Simulation summary

antiferrodistortive TiSrO$_{3}$, -0.75% biaxial strain in the (001) plane by PBEsol (remark: without LO-TO splitting) -> highest-frequency Γ mode without LO–TO splitting 826 cm-1; vs observed: unstrained TiSrO3 (cubic perovskite, Pm-3m): highest zone-centre phonon 546.1 cm⁻¹ (single crystal, 300 K, FTIR reflectivity)
Na2Cu4S3 (C2/m) by r²SCAN (remark: doubtful: the gap is so narrow that the bands may be crossed or inverted) -> computed smallest direct gap 0.126 eV